DFT results

Formula	Symmetry	Case	Functional	Remark	Result	measured
NaCl-type calcium telluride	-	(001) in-plane biaxial strain of -3.6%	PBEsol0	-	calculated minimum direct band gap 3.926 eV	-
BeCN2	I-4m2	-	HSE06	-	calculated minimum direct band gap 5.502 eV	-
K3RbBeAs2	R3m	-	r2SCAN0	-	calculated minimum direct band gap 2.442 eV	-
Ga5P4Sb	R3m	at 3 GPa	GW (G₀W₀@r2SCAN)	doubtful	calculated minimum direct band gap 0.891 eV	-
LaAsO3	R3m	-	r2SCAN+D3(BJ)-ATM	-	calculated minimum direct band gap 4.608 eV	-
BN	F-43m	-1.5% uniaxial strain along [111], other dimensions held	HSE06	-	calculated minimum direct band gap 10.41 eV	BN (hexagonal (h-BN), P63/mmc): smallest direct gap 6.45 eV (film, doped, 300 K, photocurrent excitation spectroscopy)
Rb2La2SSe3	P3m1	in the unit cell of Cs2La2SSe3	vdW-DF-cx	-	calculated minimum direct band gap 2.501 eV	-
InGa2AlAs4	Pmm2	+1.6% (001) biaxial strain, out-of-plane dimension fixed	HSE06	-	calculated minimum direct band gap 1.052 eV; E(ε) − E(0) 5.839 meV/atom; average of the two in-plane principal stresses (tension taken as positive) 2.329 GPa	-
GaAl2P2As	P3m1	-	HSE06	-	calculated minimum direct band gap 2.536 eV	-
Na3LuF6	R3	-	optB88-vdW	-	calculated minimum direct band gap 5.814 eV	-
NaHf2N3	P-3m1	(0001) in-plane biaxial strain of +1%	PBEsol	-	calculated minimum direct band gap 2.555 eV	-
Cd3Zn3S2Se4	P3m1	uniaxial strain ∥ [1-100]: +1.6%, transverse dimensions constant	PBEsol	-	calculated minimum direct band gap 0.670 eV	-
GeSi4C5	R3m	on the lattice of SnSi4C5	HSE06	-	calculated minimum direct band gap 3.673 eV	-
Th3S3H3IBr2	Cm	-	HISS	-	calculated minimum direct band gap 4.859 eV	-
BaSr4N2Se2	C2/m	-	AM05	-	calculated minimum direct band gap 0.989 eV	-
Lu2Si2O7	C2/m	-	PBE0-1/3	-	calculated minimum direct band gap 8.112 eV	optical gap 7.15 eV (10 K, exciton peak in synchrotron VUV luminescence excitation)
HfSn2O6	P-31m	-	r2SCANh	-	calculated minimum direct band gap 4.608 eV	-
SrPdBr6	R-3m	-	rev-vdW-DF2	doubtful: the gap is so narrow that the bands may be crossed or inverted	calculated minimum direct band gap 0.061 eV	-
Cs2Li4PSb	Pmm2	-	HSE06	-	calculated minimum direct band gap 1.240 eV	-
Fr2NbSeCl5	I4mm	+3% uniaxial strain along [001], other dimensions held	r2SCANh	-	calculated minimum direct band gap 2.716 eV	-
cubic perovskite CsYbCl3	Pm-3m	-	r2SCANh	-	calculated minimum direct band gap 2.310 eV	-
CsRbLi2SnSe4	P2	-	N12-SX	-	calculated minimum direct band gap 2.905 eV	-
RbPCl3F	P1	in the unit cell of RbAsCl3F	HSE06	-	calculated minimum direct band gap 5.141 eV	-
Al3Ga2Sb2As3	Cm	(001) in-plane biaxial strain of +1%	r2SCAN	-	calculated minimum direct band gap 1.328 eV	-
SnHf2SiO8	Immm	-	TM	-	calculated minimum direct band gap 2.207 eV	-
LaLuCu2O2Se2	P4mm	in the unit cell of LaLuCu2O2Te2	HSE06	-	calculated minimum direct band gap 1.591 eV	-
Ra3BaO4	Cmmm	in the unit cell of Ra3SrO4	HSE06	-	calculated minimum direct band gap 2.966 eV	-
K3InBr4	I4/mmm	(001) in-plane biaxial strain of +1.2%	PBEsol	-	calculated minimum direct band gap 2.324 eV	-
LaMoN3	Pmc21	-	r2SCAN	-	calculated minimum direct band gap 1.720 eV	-
LaAuSO2	P21	(001) in-plane biaxial strain of -1.2%	evGW0@r2SCAN	-	calculated minimum direct band gap 3.273 eV	-
Zn5SeTe4	R3m	-	LC-ωPBE	-	calculated minimum direct band gap 6.045 eV	-
C5As4	R3c	-	HSE06+D3(BJ)	-	calculated minimum direct band gap 2.805 eV	-